Calculated properties

Within DFT-r2SCAN, monoclinic VBi$_2$NaO$_6$ (space group P2$_1$, #4) is found to have a bulk modulus B of 65 GPa.

orthorhombic Ta$_4$GeAs$_3$ (space group Pmm2, #25) was studied in DFT-r2SCAN, where its bulk modulus B equals 183 GPa.

Within DFT-r2SCAN, hexagonal Ru$_3$Hf$_3$Ge$_2$P (space group P$\bar{6}$2m, #189) is found to have a bulk modulus B of 210 GPa.

Within DFT-r2SCAN, Hf2Zr2In (space group I4/mmm) is found to have a bulk modulus B of 97 GPa.

Within r2SCAN+rVV10, CsPSO6 (space group P1) is found to have a bulk modulus B of 17 GPa.

monoclinic B$_2$O$_3$ (boron oxide) (space group C2, #5) was studied in r2SCAN+rVV10, where its bulk modulus B equals 53 GPa. Experiment gives B2O3 (Cmc21) a bulk modulus of 169 GPa (powder, synchrotron X-ray diffraction in a diamond anvil cell).

orthorhombic Si (silicon) (space group Cmmm, #65) (nonmagnetic calculation) was studied in DFT-r2SCAN, where its bulk modulus B equals 92 GPa. As measured, Si (cubic diamond, Fd-3m) has a bulk modulus of 98 GPa (298 K).

Within DFT-r2SCAN, cubic AuV$_3$C (space group Pm$\bar{3}$m, #221) is found to have a bulk modulus B of 192 GPa.